DFT results

| Formula | Symmetry | Case | Method | Remark | Result | experiment |
|---|---|---|---|---|---|---|
| triclinic gold indium telluride AuInTe2 | P1 | +1.6% (001) biaxial strain | r2SCAN | - | calculated smallest direct gap 1.111 eV | - |
| rhombohedral Al2PAs | R-3m | - | r2SCAN | doubtful | mean lattice thermal conductivity at 300 K 43.94 W/(m K); lattice thermal conductivity along the c axis at 300 K 26.73 W/(m K); mean lattice thermal conductivity at 300 K with a single isotope of each element 43.94 W/(m K) | - |
| tetragonal intermetallic FeRh2In | P4/mmm | [100] axis strained uniaxially by -3% | PBEsol | - | net magnetic moment 1.1 μB per atom | - |
| trigonal niobium tungsten hafnium carbide NbWHfC3 | P3m1 | - | HSE06 | - | lowest optical phonon at the zone centre (negative if imaginary) 90.11 cm⁻¹ | - |
| trigonal barium indium hydride BaIn2H2 | P-3m1 | - | HSE06 | without LO-TO splitting | highest zone-center phonon frequency 1267 cm⁻¹ | - |
| AlB2PAs2 | Imm2 | at 10 GPa | PET-MAD-S 1.6 (machine-learned potential) | - | volume 14 Å³ per atom | - |
| monoclinic Ba3In2As3P | C2 | at 4 GPa | r2SCAN | without LO-TO splitting | highest zone-center phonon frequency 326 cm⁻¹ | - |
| wurtzite-stannite CZSiS | - | +2.25% strain along the [001] axis, no transverse cell relaxation | HSE06 | - | calculated band gap 2.6 eV | unstrained Cu2ZnSiS4 (wurtz-stannite, Pmn21): band gap = 2.97 eV (300 K, indirect) |
| monoclinic cesium bismuth nitride CsBiN | C2/m | biaxially strained by +2% in the (010) plane, cell otherwise fixed | HSE06 | doubtful: it relaxed to a cell whose proportions differ from the given one's by over 8% | calculated band gap 0.0 eV | - |
| orthorhombic Cd6S5Se | Pmm2 | - | Stillinger-Weber (force field) | - | lowest optical phonon at the zone centre (negative if imaginary) 64.32 cm⁻¹ | - |
| L21 MnFe2Si | - | - | MS2 | - | density of states within about 0.2 eV of the Fermi level 0.817 states/eV per atom; mean Fermi velocity 1.615 10⁵ m/s; spin polarisation near the Fermi level 99.94 %; largest spin moment on one atom 2.334 μB | - |
| tetragonal sodium gold carbide NaAuC2 | P4/mmm | - | HSE06 | - | formation energy 0.2 eV per atom | - |
| hexagonal Ru6GeSi2 | P-62m | - | PBEsol | - | resistivity at 300 K 147 μΩ cm | - |
| orthorhombic Mg4TeS2Se | Pmm2 | - | r2SCAN | - | mean electron effective mass 0.29 electron masses | - |
| hexagonal intermetallic LuPt2Al3 | P6/mmm | - | r2SCAN | without LO-TO splitting | highest zone-center phonon frequency 494 cm⁻¹ | - |
| monoclinic Li2ThGeSe2S2 | P2/m | - | LDA | - | bulk modulus 49 GPa | - |
| Mg2SiGeO6 | C2/m | - | HSE06 | doubtful: it includes the strain energy of another functional's geometry | energy of mixing from MgSiO3 and MgGeO3 in the Cmcm structure 9.599 meV/atom | - |
| trigonal TiSi4C5 | P3m1 | - | r2SCAN | - | mean electron effective mass 1.02 electron masses | - |
| rhombohedral zirconium niobium nitride ZrNb5N6 | R32 | - | SCAN | - | density of states within about 0.4 eV of the Fermi level 0.309 states/eV per atom | - |
| orthorhombic magnesium cadmium hafnium oxide Mg5CdHfO8 | Immm | - | MACE-MPA-0 (machine-learned potential) | - | volume 11 Å³ per atom | - |
| trigonal sodium gallium selenide NaGaSe2 | P-3m1 | - | HSE06 | without LO-TO splitting | highest zone-center phonon frequency 251 cm⁻¹ | - |
| TeS2 | R-3m | -1% biaxial strain in the (0001) plane | HSE06+D3 | - | lowest optical phonon at the zone centre (negative if imaginary) -66.94 cm⁻¹ | - |
| orthorhombic magnesium zinc oxide MgZnO2 | Pmc21 | - | evGW0@r2SCAN | - | calculated band gap 4.6 eV | Mg0.5Zn0.5O (alloy): band gap = 4.5 eV (film, metastable solid solution) |
| 4H-carborundum | - | - | PET-OMAD-S+D3(BJ) (machine-learned potential) | - | volume 10 Å³ per atom | SiC (R3m): volume = 10.33 Å³/atom (diffraction) |
| beta-strontium carbodiimide | - | +3.6% shear, axes [11-20] and [0001] | HSE06+BSE | - | binding energy of the lowest direct exciton 1.326 eV; refractive index at 589 nm with excitons 1.927 | - |
| triclinic silver zinc indium sulfide AgZn3InS5 | P1 | - | r2SCAN+SOC | - | calculated band gap 1.7 eV | - |
| trigonal Sc2O2Te | P-3m1 | - | HSE06 | doubtful | calculated smallest direct gap 1.107 eV | - |
| Ca2Cu2AsBi | Amm2 | - | PET-OMat-S (machine-learned potential) | - | highest zone-centre vibration of the computed cell 215.6 cm⁻¹ | - |
| hexagonal intermetallic NbCu2 | P6/mmm | at 12 GPa | HSE06 | - | volume 13 Å³ per atom | - |
| tetragonal intermetallic Pt2Al3 | I4/mmm | - | PBEsol | - | lowest optical phonon at the zone centre (negative if imaginary) 80.86 cm⁻¹ | - |
| Ta5V | P4/mmm | - | rev-vdW-DF2 | - | volume 17 Å³ per atom | - |
| rhombohedral intermetallic Au2InSn | R3m | - | PBEsol | without LO-TO splitting | highest zone-center phonon frequency 140 cm⁻¹ | - |